DFT results

[MACE-MPA-0 (machine-learned potential)] barium aluminum oxide in Ama2, +2% biaxial strain in the (001) plane: cell volume per atom = 16 Å^3/atom; vs experiment: unstrained BaAl2O4 (P6322): volume 14.82 Å³/atom (diffraction)
[r2SCAN] Y2Ir2Cu in Immm, -4.5% uniaxial strain along [010]: a-axis lattice constant = 4.297 angstrom, unit-cell edge length b = 5.420 angstrom, lattice parameter c = 8.292 angstrom, ρ_calc = 10.76 g/cm3, average nearest-neighbor distance ⟨d_NN⟩ = 2.668 angstrom, shortest bond length from Y to its first coordination sphere = 2.853 angstrom
[PBEsol] beryllium monoxide in P63/m, at 6 GPa: cell volume per atom = 8 Å^3/atom; vs experiment: BeO (P63mc) at ambient pressure: volume 6.90 Å³/atom (diffraction)
[r2SCAN] CaLa2Ru in P4/mmm: ρ_calc = 5.354 g/cm3, average nearest-neighbor distance ⟨d_NN⟩ = 3.174 angstrom, a-axis lattice constant = 3.561 angstrom, lattice parameter c = 10.25 angstrom, avg. NN distance at the La site (9 neighbors) = 3.317 angstrom
[r2SCAN] ordered CsPbICl1.5Br0.5 in Amm2, +1.8% shear strain between [100] and [001] (remark: without LO-TO splitting): highest Γ-point phonon frequency = 217 cm^-1
[PBEsol] LuSc3O6 in R-3 (remark: doubtful): hole effective mass (harmonic mean over directions) = 1.220 m_e
[LAK] LaNi4Ge in Cmmm: DOS within ~0.2 eV of E_F = 0.632 states/eV per atom
[r2SCAN] Mn2InSbO6 in R3 (remark: not the ground state): cell volume per atom = 12 Å^3/atom
[HSE06+D3(BJ)] Sb4S5 in P21, at 3 GPa: computed band gap = 1.5 eV
[SevenNet-l3i5+D3(BJ) (machine-learned potential)] Cu2ZnGeS3Te in Cm: bulk elastic modulus = 70 GPa
[PBEsol] ordered FeAl1.5Ga0.5 in C2: transverse elastic wave velocity in the polycrystal = 3.944 km/s, elastic-constant Debye temperature T_D = 561.6 K
[rev-vdW-DF2] ordered BaS0.2Se0.8 in Immm (remark: doubtful: it includes the strain energy of another functional's geometry): heat of formation = -2.1 eV atom⁻¹